First-principles data

1. B2 AuZn (Pm3̄m, no. 221): r2SCAN average volume per atom 16 Å³/atom [experimental value: volume 16.23 Å³/atom (diffraction)]
2. InVO3 (Pnma): PBEsol average volume per atom 11 Å³/atom
3. TaNbP₂ (Imm2, no. 44), Imm2 order with 50% unlike pairs: r2SCAN average volume per atom 16 Å³/atom
4. YSc₂In₂N₅ (I4mm, no. 107): PBEsol average volume per atom 12 Å³/atom
5. aluminum nitride (AlN): PET-OMAD-S (machine-learned potential) average volume per atom 10 Å³/atom [experimental value: volume 10.43 Å³/atom (diffraction)]
6. WO3 (Pm-3m): r2SCAN average volume per atom 14 Å³/atom [experimental value: WO3 (P21/c): volume 13.22 Å³/atom (diffraction)]
7. Zn2SSe (P3m1), at 3 GPa: PET-OMat-S+D3(BJ) (machine-learned potential) average volume per atom 20 Å³/atom
8. RuCo₃Si₈ (R3̄m, no. 166), at 7.5 GPa: SevenNet-0 (machine-learned potential) average volume per atom 13 Å³/atom